Simulation summary

We ran r2SCAN on intermetallic Ce₅NiPb₃ in #193 and found that its Fermi-level density of states is 0.74 per eV per atom.
We ran r2SCAN on NbIr3 in P63/mmc and found that its N_4d(E_F) of Nb in states/(eV·Nb atom) is 0.15 and its N_5d(E_F) of Ir in states/(eV·Ir atom) is 0.36.
We ran r2SCAN on intermetallic Mn₂Pd₃Al in #10 and found that its average QTAIM charge of Mn is 0.79 e, its average QTAIM charge of Pd is -1.10 e and its average QTAIM charge of Al is 1.74 e.
When KTl₂SnBr₆ (potassium thallium tin bromide) in #14 is calculated with r2SCAN+rVV10, the magnitude of the Sn spin magnetic moment with spin-orbit coupling is 0.24 μB.
We ran r2SCAN on Ca3NbN3 in Cmcm and found that its linear pressure coefficient of E_g is -17.9 meV/GPa, its calculated band gap volume deformation potential is 1.52 eV, its calculated derivative of the smallest direct gap with respect to ln V is -0.05 eV and its bulk modulus is 84.7 GPa.
We ran r2SCAN on intermetallic BaCaMg₂Ag₄ in #166 and found that its V_zz(Ba) is -9.15 ×10²¹ V/m², its EFG asymmetry parameter η at the Ba site is 0.00, its magnitude of the Ba quadrupole coupling constant is 52.2 MHz, its maximum barium nuclear quadrupole resonance (NQR) frequency is 26.1 MHz, its V_zz(Ca) is -1.47 ×10²¹ V/m² and its EFG asymmetry parameter η at the Ca site is 0.00.
When CuBSe₂ in #12 is calculated with r2SCAN, the real relative permittivity (n² − k²) at 633 nm is -0.57 and the ε″(633 nm) is 5.2.
When Ba₄InSb₄ (barium indium antimonide) in #137 is calculated with r2SCAN+rVV10, the bandgap calculated with spin–orbit coupling (SOC) is 0.00 eV.
We ran r2SCAN+U+rVV10 on W₂OF₈ in #1 and found that its electron effective mass m* is 6.90 m_e.
When BaRh₃Ge₆ (barium rhodium germanide) in #63 is calculated with r2SCAN, the average QTAIM charge of Ba is 1.25 e, the average QTAIM charge of Rh is -0.63 e and the average QTAIM charge of Ge is 0.10 e.
We ran r2SCAN+rVV10 on BaSrCdSbP in Cmc21 and found that its mean atomic volume is 31.7 Å3/atom.
We ran r2SCAN on K₂Np(BO₃)₂ in #166 and found that its total magnetic moment per atom is 0.00 μB/atom.
We ran r2SCAN+U on Zn₂FeV₃O₈ (zinc iron vanadium oxide) in #166 and found that its mean atomic volume is 10.7 Å3/atom.
We ran HSE06 on SrSnO₃ (strontium tin oxide) in #12 and found that its calculated bandgap energy is 3.90 eV. When SrSnO3 (Pnma) is measured, the band gap is 4.1 eV.
When intermetallic NiRhSn₂ in #58 is calculated with r2SCAN, the single-crystal elastic constant C11 is 228 GPa, the single-crystal elastic constant C12 is 99.8 GPa, the single-crystal elastic constant C13 is 97.8 GPa, the single-crystal elastic constant C22 is 176 GPa, the single-crystal elastic constant C23 is 128 GPa and the single-crystal elastic constant C33 is 169 GPa.
When Y₂Te₂S in #72 is calculated with r2SCAN+rVV10, the electron effective mass m* is 0.41 m_e.
We ran r2SCAN on the 193Ir Mössbauer spectrum of intermetallic ZrTaIr₂ in #51 and found that its isomer shift (IS) at the Ir site relative to Ir metal is 1.21 mm/s.
We ran r2SCAN+rVV10 on PtC₄N₂H₁₆Cl₆ in #71 and found that its average volume of nitrogen atoms by Bader partitioning is 10.1 Å3, its average volume of hydrogen atoms by Bader partitioning is 5.6 Å3, its average volume of platinum atoms by Bader partitioning is 14.2 Å3, its average volume of carbon atoms by Bader partitioning is 9.8 Å3 and its average volume of chlorine atoms by Bader partitioning is 29.6 Å3.
We ran r2SCAN on Zr₄GeN₂ in #63 and found that its Fermi-level density of states is 0.40 per eV per atom.
When InTiF₅ (indium titanium fluoride) in #71 is calculated with GW (G₀W₀@r2SCAN), the calculated bandgap energy is 4.37 eV.
We ran r2SCAN+rVV10 on CsCaInSe₃ (cesium calcium indium selenide) in #63 and found that its number of 5p electrons per cesium atom in filled states is 6.0, its centre of gravity of the occupied Cs 5p states with respect to the top of the valence band is -7.91 eV, its number of 5s electrons per indium atom in filled states is 1.0, its centre of gravity of the occupied In 5s states with respect to the top of the valence band is -5.82 eV, its number of 5p electrons per indium atom in filled states is 1.7 and its number of 4p electrons per selenium atom in filled states is 5.0.
We ran r2SCAN on intermetallic YPd₉In₂ in #123 and found that its B_0 is 151 GPa.
We ran r2SCAN on Pt₅Sb₂ (platinum antimonide) in #63 and found that its interband contribution to ε_2 at 0.5 eV is 80, its interband contribution to ε_2 at 0.75 eV is 55, its interband contribution to ε_2 at 1 eV is 44, its interband contribution to ε_2 at 1.25 eV is 34, its interband contribution to ε_2 at 1.5 eV is 30 and its interband contribution to ε_2 at 2 eV is 22.
We ran r2SCAN+rVV10 on RbKBr2 in R-3m and found that its ΔH_f is -1.98 eV/atom.